Computed values

crystal, space group, case, method, remark, result, experiment
trigonal Sn2TiS3Se3, P3m1, (0001)-plane biaxial strain: -2.4%, rev-vdW-DF2, -, cell volume per atom 22.6 A^3/atom, -
tetragonal ordered In0.5Al0.5P, P-4m2, under uniaxial strain of +0.5% in the [001] direction, revPBE+D3(BJ), -, strain energy E_s 0.109 meV atom⁻¹; longitudinal stress in uniaxial tension (+) or compression (−) 0.356 GPa, -
HgZnTe2, P-4m2, -, PBEsol, -, cell volume per atom 30.9 A^3/atom, -
Ag2TaNbO6, R3, +0.8% biaxial strain in the (11-20) plane, PBEsol, doubtful, harmonic mean of the directional hole effective masses 1.696 m₀, -
orthorhombic TaAlLi4O6, Amm2, -, PBEsol, -, electron effective mass m* 1.39 m₀, -
cubic BaSnO3, Pm-3m, -, r2SCAN, -, cell volume per atom 14.1 A^3/atom, volume 13.87 Å³/atom (diffraction)
orthorhombic Na2GeO3, Cmc2_1, (001)-plane biaxial strain: +0.75%, PBEsol, -, a-axis length 10.97 Å; length of lattice vector b 6.315 Å; lattice parameter c 4.886 Å; density ρ 3.268 g/cm³; average nearest-neighbour interatomic distance 1.943 Å; shortest bond length from O to its first coordination sphere 1.732 Å, "Na2GeO3 (Cmc21): a = 10.845, b = 6.224, c = 4.918 Å (diffraction, on the paper's own axes); unstrained Na2GeO3 (orthorhombic, Cmc21): density 3.31 g/cm³"
epsilon-Ag3Sn, Pmmn, +4.5% biaxial strain in the (010) plane, PBEsol, -, DOS within ~0.2 eV of E_F 0.289 states/eV per atom; average in-plane stress (σ_xx + σ_yy)/2 (tensile > 0) 5.616 GPa, -
rhombohedral CdCsCl3, R3m, at the lattice parameters of CsGeCl3, LDA, -, bulk modulus 42 GPa, -
orthorhombic Ni2CoFeB2, Fmm2, under uniaxial strain of -2.4% in the [010] direction, PBEsol, -, cell volume per atom 8.4 A^3/atom, -
tetragonal GeO2, I-4m2, -, HSE06@PBE, -, theoretical band-gap energy 5.21 eV, "GeO2 (rutile, P42/mnm): band gap 4.68 eV (10 K, optical absorption)"
Bi4Se3Te3, -, sheet, r2SCAN, doubtful, harmonic mean of the directional hole effective masses 0.582 m₀, -